Simulation summary

At the PBE level, Ba2LaNbO6 (space group C2/m) shows a cell parameter a of 10.61 Å, a cell parameter along the b axis of 6.138 Å, a c of 6.205 Å, a D_calc of 6.054 g/cc, a nearest-neighbor distance averaged over all atoms of 2.199 Å and a conventional unit-cell parameter β of 125.1 deg.
According to PBE, HfFe2InSb (hafnium iron indium antimonide) (space group I4mm) has a cell parameter a of 3.748 Å, a c of 13.49 Å, a D_calc of 9.231 g/cc and a nearest-neighbor distance averaged over all atoms of 2.702 Å.
At the PBEsol level, TaHf2NbGe4 (tantalum hafnium niobium germanide) (space group Pmmm) ((001) in-plane biaxial strain of -1.2%) shows a cell parameter a of 3.703 Å, a cell parameter along the b axis of 4.767 Å, a c of 7.752 Å, a D_calc of 11.18 g/cc, a nearest-neighbor distance averaged over all atoms of 2.664 Å and a minimum first-shell distance around Ge of 2.646 Å.
At the PBE level, HfZrNb2O8 (hafnium zirconium niobium oxide) (space group P-4m2) ((001) in-plane biaxial strain of -1.5%) shows a cell parameter a of 3.532 Å, a c of 10.41 Å, a D_calc of 7.461 g/cc, a nearest-neighbor distance averaged over all atoms of 2.039 Å, a minimum first-shell distance around Nb of 2.025 Å and a longest Nb bond length in the first coordination shell of 2.028 Å.
According to PBEsol, Cd2As3I (space group C2/c) has a cell parameter a of 8.408 Å, a cell parameter along the b axis of 9.568 Å, a c of 7.957 Å, a D_calc of 6.091 g/cc, a nearest-neighbor distance averaged over all atoms of 2.588 Å and a conventional unit-cell parameter β of 100.9 deg. Experiment gives Cd2As3I (C2/c) a = 8.436, b = 9.594, c = 7.952 Å (diffraction structure refinement, on the paper's own axes).
According to PBE, In3GaP4 (space group P-4m2) (+0.8% biaxial strain in the (001) plane) has a cell parameter a of 4.161 Å, a c of 11.63 Å, a D_calc of 4.437 g/cc, a nearest-neighbor distance averaged over all atoms of 2.523 Å, a minimum first-shell distance around P of 2.445 Å and a longest P bond length in the first coordination shell of 2.574 Å.
According to PBEsol, YScIn2Al2N6 (space group P3m1) (+1% uniaxial strain along [0001]) has a cell parameter a of 3.171 Å, a c of 15.56 Å, a D_calc of 6.149 g/cc, a nearest-neighbor distance averaged over all atoms of 2.207 Å, a minimum first-shell distance around Y of 2.326 Å and a longest Y bond length in the first coordination shell of 2.334 Å.
According to PBE+U, Mn3Al2VO8 (manganese aluminum vanadium oxide) (space group C2/m) has a cell parameter a of 10.23 Å, a cell parameter along the b axis of 5.920 Å, a c of 6.132 Å and a conventional unit-cell parameter β of 124.3 deg.